{"compound": "MnCo3Al2", "space_group": "P-3m1", "system": "-1.5% axial strain in the [0001] direction", "method": "GGA-PBEsol", "atomic volume [Å³/atom]": 11}
{"compound": "C5H16N2O10P2", "space_group": "P-1", "method": "rVV10", "atomic volume [Å³/atom]": 9, "experimental value": "volume = 8.76 Å³/atom (193 K, diffraction)"}
{"compound": "Ba3FeSn2O9", "space_group": "P-3m1", "system": "at 10 GPa", "method": "r²SCAN", "atomic volume [Å³/atom]": 13}
{"compound": "LaFCl2", "space_group": "R3m", "system": "+1.5% axial strain in the [1-100] direction", "method": "PBEsol+D3", "remark": "doubtful: it relaxed to a cell whose proportions differ from the given one's by over 8%", "atomic volume [Å³/atom]": 22}
{"compound": "RbRuS2", "space_group": "C2/c", "system": "at 1.5 GPa", "method": "GGA-PBEsol", "atomic volume [Å³/atom]": 24}
{"compound": "In2GaAlAs4", "space_group": "R3m", "method": "GGA-PBEsol", "atomic volume [Å³/atom]": 25}
{"compound": "KGeO2H", "space_group": "Cmcm", "method": "GGA-PBEsol", "atomic volume [Å³/atom]": 17}
{"compound": "HfTiFe3Sb2", "space_group": "R3m", "method": "MACE-MPA-0 (machine-learned potential)", "atomic volume [Å³/atom]": 16}
{"compound": "Ag2AsPO6", "space_group": "C2/m", "method": "GGA-PBEsol", "atomic volume [Å³/atom]": 12}
{"compound": "Ti4GaC3 MAX phase", "system": "(0001) in-plane biaxial strain of -1%", "method": "GGA-PBEsol", "atomic volume [Å³/atom]": 11}
{"compound": "Sc6MnTeSe", "space_group": "P-62m", "method": "GGA-PBEsol", "atomic volume [Å³/atom]": 20}
{"compound": "WCo3Si4", "space_group": "R3", "method": "r²SCAN", "atomic volume [Å³/atom]": 12}